{"formula": "tungstenite (tungsten(IV) sulfide)", "sg": "P63/mmc", "case": "2D slab, 2 layers", "xc": "rev-vdW-DF2", "ionization energy [eV]": 5.56, "experimental value": "WS2 (R3m): ionisation energy 5.74 eV (film, 1 layer)"}
{"formula": "stishovite (silicon(IV) oxide)", "sg": "P42/mnm", "case": "(100) facet, 10.5 Å film", "xc": "DFT-LDA", "ionization energy [eV]": 8.72, "experimental value": "SiO2 (amorphous): ionisation energy 9.4 eV"}
{"formula": "Ge2 N2 O1", "sg": "Cmc21", "case": "(110) facet, 9.8 Å film", "xc": "HSE06@PBE", "ionization energy [eV]": 7.52}
{"formula": "lanthanum oxide iodide (LaOI)", "sg": "P4/nmm", "case": "2D slab, 2 layers", "xc": "optB86b-vdW", "ionization energy [eV]": 6.60}
{"formula": "B4 N3 P1", "sg": "Cm", "case": "(010) facet, 5.5 Å film", "xc": "HSE06@PBE", "remark": "doubtful: the cells may differ in a second way, such as a distortion that only some of them made, so their differences needn't come from the stated change", "ionization energy [eV]": 6.41}
{"formula": "zinc-blende ZnS", "case": "(110) facet, 7.6 Å film", "xc": "HSE06 hybrid DFT", "ionization energy [eV]": 6.76, "experimental value": "ionisation energy 7.5 eV ((110) face, photoemission)"}
{"formula": "ordered Ga0.5Al0.5Sb0.5As0.5", "sg": "R3m", "case": "(11-20) facet, 4.2 Å film", "xc": "DFT (PBEsol)", "ionization energy [eV]": 5.19}
{"formula": "NaBiF4", "sg": "R-3m", "case": "(11-20) surface, 8.2 Å film", "xc": "DFT (PBEsol)", "ionization energy [eV]": 6.66}
{"formula": "zinc-blende aluminum monophosphide", "sg": "F-43m", "case": "(110) facet, 5.8 Å film", "xc": "DFT (PBE)", "ionization energy [eV]": 5.58}
{"formula": "ordered Ge0.5Si0.5O2", "sg": "P21", "case": "(001) facet, 14.0 Å film", "xc": "RPBE", "ionization energy [eV]": 7.92}
{"formula": "ordered SnS1.5Se0.5", "case": "point defect V_Se^{×} in a sheet, 36-atom cell", "xc": "revPBE", "ionization energy [eV]": 5.73}
{"formula": "lanthanum oxyselenide (La2O2Se)", "sg": "P-3m1", "case": "(11-20) facet, 6.1 Å film", "xc": "DFT (PBEsol)", "ionization energy [eV]": 4.00}